Calculated properties

DFT (r2SCAN) run on TiVP (Pnma) finished: net spin moment = 0.00 μB per atom
phonons alone in PBEsol, at 300 K run on PtLi (P63/mmc, hexagonal) finished: electron λ_mfp(300 K) = 24.6 nm
DFT (r2SCAN) run on inverse perovskite BaLiF3 finished: volume per atom = 12.6 Å³ per atom
r²SCAN+rVV10 run on SnBr2 (Pnma) finished: frequency of the highest optical mode at q = 0 neglecting LO–TO splitting = 179 cm^-1, frequency ω of the phonon with the highest Raman intensity = 145 cm^-1, Raman efficiency of the most intense line above 50 cm⁻¹ = 2356.9 10⁻⁹ per cm and steradian, combined scattering efficiency of all Raman peaks above 50 cm⁻¹ (longitudinal optical phonons omitted) = 5907.6 10⁻⁹ per cm and steradian, Raman peak area ratio A_strongest/A_total for non-LO modes above 50 cm⁻¹ = 40 %
r²SCAN, from the optical spectrum run on Heusler AlNi2Sc finished: intraband plasma frequency = 5.41 eV
r²SCAN+rVV10 run on RbIO3 (R3m) finished: volume per atom = 18.0 Å³ per atom [experiment: RbIO3 (Pm-3m): volume = 18.47 Å³/atom (diffraction)]
DFT (r2SCAN) run on Os6Ru2B10H (P-3m1, trigonal) finished: volume per atom = 9.4 Å³ per atom
hybrid DFT (HSE06) run on TiHf2GeO8 (I-4, tetragonal) finished: computed energy gap = 5.00 eV
DFT (PBEsol) run on NaBi (P4/mmm) finished: square-wire resistivity ρ (w = 8 nm, T = 300 K) = 24.9 μΩ·cm
DFT (r2SCAN) run on rhombohedral USrO4 finished: volumetric mass density = 7.86 g/cc, crystal binding energy relative to isolated atoms = 6.55 eV per atom
DFT (r2SCAN) run on Cd2Pt2Sr (I4/mmm, tetragonal) finished: electrical resistivity due to phonon scattering at room temperature in the direction of highest conductivity, calculated with r²SCAN = 7.40 μΩ·cm, resistivity ratio of the least conductive to the most conductive direction at the r2SCAN level = 2.16, phonon-limited resistivity at 77 K from the Ziman formula (r2SCAN) = 2.47 μΩ·cm, phonon-limited temperature coefficient of resistivity α (r2SCAN, 300 K) = 0.343 % per K, Drude transport lifetime τ_tr at room temperature = 16.5 fs, Drude plasma frequency calculated with r2SCAN = 5.08 eV
DFT (r2SCAN) run on MgCsBr3 (P63/mmc, hexagonal) finished: volumetric mass density = 3.97 g/cc, energy relative to competing phases = -33 meV atom⁻¹, crystal binding energy relative to isolated atoms = 3.18 eV per atom
r²SCAN, of the electrons alone, at long wavelengths run on Mg3P2 (R-3c, rhombohedral) finished: double refraction = 0.033, refractive index = 2.713
DFT (r2SCAN) run on Mg2NaKF6 (R3, rhombohedral) finished: net spin moment = 0.00 μB per atom
hybrid DFT (HSE06) run on GeNCl (Pmmn, orthorhombic) finished: computed minimum direct energy gap = 3.12 eV
r²SCAN+D4 run on Sb2O6S (C2, monoclinic) finished: net spin moment = 0.00 μB per atom
DFT (r2SCAN) run on LiMgN (P4/nmm) finished: optical permittivity ε_opt = 5.04, frequency of the softest optical mode at the Brillouin-zone center = -129 cm^-1, highest Γ-point phonon frequency including LO–TO splitting = 717 cm^-1
G0W0 with spin-orbit coupling run on Sr3H3I2Br (Pmm2, orthorhombic) finished: computed energy gap = 5.33 eV
DFT (r2SCAN) run on PdTaSi (Pnma, orthorhombic) finished: net spin moment = 0.00 μB per atom
DFT (r2SCAN) run on Co2C3N6 (R-3c, rhombohedral) finished: static relative permittivity = 14.4
DFT (r2SCAN) run on La2MgNi2 (P4/mbm) finished: volumetric mass density = 6.15 g/cc, energy relative to competing phases = -6 meV atom⁻¹, crystal binding energy relative to isolated atoms = 4.02 eV per atom, total density of states (TDOS) at E_F = 0.71 per eV per atom
hybrid DFT (HSE06) run on Rb2Hg3S4 (Ibam) finished: computed energy gap = 2.73 eV
DFT (r2SCAN) run on orthorhombic Ca2Si (Pnma) finished: electron effective mass m* = 0.30 mₑ
DFT (r2SCAN) run on Cu4PS (P4/mmm, tetragonal) finished: volumetric mass density = 6.32 g/cc, energy relative to competing phases = 40 meV atom⁻¹, crystal binding energy relative to isolated atoms = 3.79 eV per atom, total density of states (TDOS) at E_F = 0.33 per eV per atom